Calculated properties

At the r²SCAN+rVV10 level, Ge2SeBr2 (space group No. 8) shows a volume of 26.7 Å³/atom. According to r²SCAN+rVV10, Y2SeI2 (space group No. 164) has a volume of 31.3 Å³/atom. At the r2SCAN meta-GGA level, Ca2TiO4 (space group Pbam) (no spin) shows a volume of 12.1 Å³/atom. Experimentally, TaO(PO4) (P21/c) has a volume of 14.08 Å³/atom (diffraction). At the B3LYP level, tantalum oxide phosphate (space group No. 9) shows a volume of 13.3 Å³/atom.